Calculated properties

[r2SCAN meta-GGA] rhombohedral W3C2 (R-3c) (remark: doubtful): e-ph resistivity at 300 K (I ∥ ab) = 81.52 micro-ohm cm, phonon contribution to the c-axis resistivity at 300 K = 92.89 micro-ohm cm, dimensionless electron–phonon coupling λel-ph = 1.977, 300 K electron mean free path = 1.188 nm
[r2SCAN meta-GGA] hexagonal WP (P63/mmc), starting from the NiAs-type structure: e-ph resistivity at 300 K (I ∥ ab) = 27.92 micro-ohm cm, phonon contribution to the c-axis resistivity at 300 K = 12.83 micro-ohm cm, dimensionless electron–phonon coupling λel-ph = 0.618, 300 K electron mean free path = 5.497 nm [lab value: WP (Pnma): electron–phonon coupling constant = 0.453 (single crystal, by McMillan's formula, McMillan formula); WP (orthorhombic MnP-type (B31), Pnma): resistivity = 40 μΩ cm (single crystal, 295 K, four-probe resistivity)]
[r2SCAN meta-GGA] rhombohedral Ba2Ag (R-3m): e-ph resistivity at 300 K (I ∥ ab) = 74.06 micro-ohm cm, phonon contribution to the c-axis resistivity at 300 K = 55.08 micro-ohm cm, dimensionless electron–phonon coupling λel-ph = 0.463, 300 K electron mean free path = 3.985 nm
[DFT (PBEsol)] ZnLaNi2As2 (P-3m1), on the lattice of MgLaNi2As2: e-ph resistivity at 300 K (I ∥ ab) = 65.32 micro-ohm cm, phonon contribution to the c-axis resistivity at 300 K = 75.24 micro-ohm cm, dimensionless electron–phonon coupling λel-ph = 0.648, 300 K electron mean free path = 3.008 nm
[DFT (PBEsol)] Ta3Ru (P4/mmm): e-ph resistivity at 300 K (I ∥ ab) = 6.932 micro-ohm cm, phonon contribution to the c-axis resistivity at 300 K = 11.06 micro-ohm cm, dimensionless electron–phonon coupling λel-ph = 0.216, 300 K electron mean free path = 16.95 nm
[r2SCAN meta-GGA] tetragonal Sc4HfCu (P4/mmm): e-ph resistivity at 300 K (I ∥ ab) = 81.08 micro-ohm cm, phonon contribution to the c-axis resistivity at 300 K = 219.8 micro-ohm cm, dimensionless electron–phonon coupling λel-ph = 0.621, 300 K electron mean free path = 1.952 nm
[r2SCAN meta-GGA] LaRhAl5 (P4/mmm): e-ph resistivity at 300 K (I ∥ ab) = 10.11 micro-ohm cm, phonon contribution to the c-axis resistivity at 300 K = 27.17 micro-ohm cm, dimensionless electron–phonon coupling λel-ph = 0.268, 300 K electron mean free path = 14.38 nm
[r2SCAN meta-GGA] tetragonal Mg3Sc4Zr (P4/mmm): e-ph resistivity at 300 K (I ∥ ab) = 39.88 micro-ohm cm, phonon contribution to the c-axis resistivity at 300 K = 124.3 micro-ohm cm, dimensionless electron–phonon coupling λel-ph = 0.483, 300 K electron mean free path = 4.630 nm
[r2SCAN meta-GGA] WPtRu (P4/nmm), on the lattice of WPtCu: e-ph resistivity at 300 K (I ∥ ab) = 13.77 micro-ohm cm, phonon contribution to the c-axis resistivity at 300 K = 69.11 micro-ohm cm, dimensionless electron–phonon coupling λel-ph = 0.450, 300 K electron mean free path = 5.385 nm
[DFT (PBEsol)] tetragonal RuSi (P4/nmm): e-ph resistivity at 300 K (I ∥ ab) = 26.20 micro-ohm cm, phonon contribution to the c-axis resistivity at 300 K = 61.19 micro-ohm cm, dimensionless electron–phonon coupling λel-ph = 0.508, 300 K electron mean free path = 4.435 nm
[DFT (PBEsol)] hexagonal HfTi2B6 (P6/mmm), with the lattice vectors of HfZr2B6: e-ph resistivity at 300 K (I ∥ ab) = 8.899 micro-ohm cm, phonon contribution to the c-axis resistivity at 300 K = 10.89 micro-ohm cm, dimensionless electron–phonon coupling λel-ph = 0.129, 300 K electron mean free path = 27.00 nm
[DFT (PBEsol)] LaPd2Al3 (P6/mmm): e-ph resistivity at 300 K (I ∥ ab) = 17.69 micro-ohm cm, phonon contribution to the c-axis resistivity at 300 K = 14.49 micro-ohm cm, dimensionless electron–phonon coupling λel-ph = 0.442, 300 K electron mean free path = 8.515 nm
[r2SCAN meta-GGA] In3NAsSb (P3m1) (remark: doubtful): e-ph resistivity at 300 K (I ∥ ab) = 79.74 micro-ohm cm, phonon contribution to the c-axis resistivity at 300 K = 264.9 micro-ohm cm, dimensionless electron–phonon coupling λel-ph = 0.327, 300 K electron mean free path = 7.156 nm
[r2SCAN meta-GGA] tetragonal Sr2ZnGa3Al4 (P-4m2): e-ph resistivity at 300 K (I ∥ ab) = 15.84 micro-ohm cm, phonon contribution to the c-axis resistivity at 300 K = 139.9 micro-ohm cm, dimensionless electron–phonon coupling λel-ph = 0.322, 300 K electron mean free path = 11.78 nm
[r2SCAN meta-GGA] hexagonal Sc2ZnAl3 (P63/mmc): e-ph resistivity at 300 K (I ∥ ab) = 35.72 micro-ohm cm, phonon contribution to the c-axis resistivity at 300 K = 25.82 micro-ohm cm, dimensionless electron–phonon coupling λel-ph = 0.441, 300 K electron mean free path = 4.617 nm
[DFT (PBEsol)] alpha-Zr (P63/mmc): e-ph resistivity at 300 K (I ∥ ab) = 54.09 micro-ohm cm, phonon contribution to the c-axis resistivity at 300 K = 43.84 micro-ohm cm, dimensionless electron–phonon coupling λel-ph = 0.737, 300 K electron mean free path = 3.043 nm [lab value: resistivity = 40 μΩ cm (hcp, 293 K), electron–phonon coupling constant = 0.41 (empirical value)]